Simulation summary

| compound | space group | case | theory | remark | result | lab value |
|---|---|---|---|---|---|---|
| Cd₂Cu₂Ba₂Te₅ | C2/m, No. 12 | - | GGA-PBEsol | - | volume 30.2 Å³/atom | - |
| Sc₄La₂As₂S | Cm, No. 8 | - | rMS-RPBEl | - | density of states within about 0.2 eV of the Fermi level 0.898 states/eV per atom | - |
| In5Te6 | C2/m | - | r²SCAN | - | volume 31.1 Å³/atom | - |
| AlCuMg₂Te₄ | I-42m, No. 121 | - | WC | doubtful: it includes the strain energy of another functional's geometry | formation energy -0.53 eV/atom | - |
| Al2SSe2 | Cc | - | HSE | - | volume 24.4 Å³/atom | - |
| Al₃B₄N₆As | R3m, No. 160 | -0.8% equibiaxial strain in (0001) | TPSS | - | density of states within about 0.4 eV of the Fermi level 0.063 states/eV per atom; energy relative to the unstrained cell 1.963 meV/atom; mean in-plane stress, positive in tension -3.969 GPa | - |
| Au₈SF₆ | R-3, No. 148 | - | r²SCAN | - | formation energy -0.54 eV/atom | - |
| MnCdBaO₄ | Fmm2, No. 42 | - | r²SCAN | doubtful | hole mass (harmonic mean over directions) 1.343 m_e | - |
| YBiO4 | I41/amd | - | GGA-PBEsol | - | mean electron effective mass 0.22 m_e | - |
| CuNpNO | P4/nmm, No. 129 | - | rMS-RPBEl | doubtful: it includes the strain energy of another functional's geometry | formation energy -0.77 eV/atom | - |
| HgCdS₂ | Pna2₁, No. 33 | -1.5% equibiaxial strain in (001) | Stillinger-Weber (force field) | - | energy relative to the unstrained cell 4.588 meV/atom; mean in-plane stress, positive in tension -1.990 GPa | - |
| Ni5Pt3 | I-4m2 | - | GGA-PBEsol | - | density of states within about 0.2 eV of the Fermi level 1.651 states/eV per atom; spin polarisation near the Fermi level -49.91 %; largest spin moment on one atom 0.725 μB | - |
| GeBiSbTe₄ | - | freestanding sheet, ε_biax = +1.2% in plane | GGA-PBEsol | doubtful | ionization energy 5.23 eV | - |
| Re₃Si | Fm-3m, No. 225 | - | HISS | - | elastic constant C44 83.92 GPa; Poisson's ratio (Hill average) 0.398; longitudinal speed of sound in a polycrystal 5.214 km/s; transverse speed of sound in a polycrystal 2.149 km/s; elastic Debye temperature 302.4 K | - |
| InZnAu₆Sc₈ | C2/m, No. 12 | - | PET-OMAD-S (machine-learned potential) | - | bulk modulus 100 GPa | - |
| rhombohedral LaGaO3 | R-3c | at 4.5 GPa | SCAN0 | - | computed smallest direct gap 7.108 eV | LaGaO3 (orthorhombic perovskite, Pnma) at ambient pressure: band gap 4.4 eV |
| Be6CdHgTe8 | F-43m | - | r²SCAN | - | onset of strong absorption (10 per μm) 2.926 eV; reflectance at 589 nm 25.97 %; refractive index at 589 nm 3.074; extinction coefficient at 589 nm 0.108; refractive index at 193 nm 1.559; extinction coefficient at 193 nm 2.677 | - |
| Lu₂Si₂Se₇ | C2/m, No. 12 | - | GGA-PBEsol | - | bulk modulus 46 GPa | - |
| PtNiFe₈Mn₄ | C2, No. 5 | - | MACE-MPA-0 (machine-learned potential) | - | lowest optical phonon at the zone centre (negative if imaginary) 60.06 cm⁻¹ | - |
| Mo4AuGeC2 | P-6m2 | - | rMS-RPBEl | - | volume 13.5 Å³/atom | - |
| NiPdFeMn | P2/m, No. 10 | - | r²SCAN | not the ground state | net magnetic moment 2.06 μB/atom | - |
| indium orthotantalate | Cmcm, No. 63 | -0.8% equibiaxial strain in (001) | GGA-PBEsol | - | volume 14.6 Å³/atom | unstrained InTaO4 (P2/c): volume 11.98 Å³/atom (diffraction) |
| CB4Cl6O | R3m | at 1.5 GPa | HSE06+BSE | - | binding energy of the lowest direct exciton 2.048 eV; energy of the lowest bright exciton 3.482 eV; refractive index at 589 nm with excitons 1.912 | - |
| C₆H₆N₂O₂Te | P-1, No. 2 | -2% equibiaxial strain in (001) | r²SCAN+D3(BJ) | - | longest distance from O to its first shell of neighbours 1.249 Å | - |
| ThNa₂Sb₂ | P-3m1, No. 164 | [1-100], [11-20] shear strain component = +1.5% | r²SCAN | - | energy relative to the unstrained cell 0.549 meV/atom; shear stress 0.369 GPa | - |
| SnLa₄Se₃ | I4/mmm, No. 139 | - | HSE | - | density of states within about 0.2 eV of the Fermi level 0.330 states/eV per atom | - |
| InIrY | C2/m, No. 12 | - | HSE | - | volume 22.0 Å³/atom | - |
| L10 FeNi | P4/mmm, No. 123 | uniaxially strained by +1.5% along [100] | MACE-MPA-0 (machine-learned potential) | not the ground state | volume 11.5 Å³/atom | unstrained FeNi (P4/mmm): volume 11.49 Å³/atom (diffraction) |
| InCoHf₂ | P4/mmm, No. 123 | AFM, alternating (110) planes | HSE | - | density of states within about 0.4 eV of the Fermi level 0.633 states/eV per atom; largest spin moment on one atom 1.706 μB | - |
| TiHfSe₄ | C2/c, No. 15 | - | BEEF-vdW | doubtful: it includes the strain energy of another functional's geometry | formation energy -1.19 eV/atom | - |
| InSc₃N₄ | Pm-3m, No. 221 | +2% equibiaxial strain in (001) | GGA-PBEsol | - | energy relative to the unstrained cell 10.69 meV/atom; mean in-plane stress, positive in tension 7.265 GPa | - |
| In₂Co | Fm-3m, No. 225 | - | GGA-PBEsol | - | bulk modulus 99 GPa | - |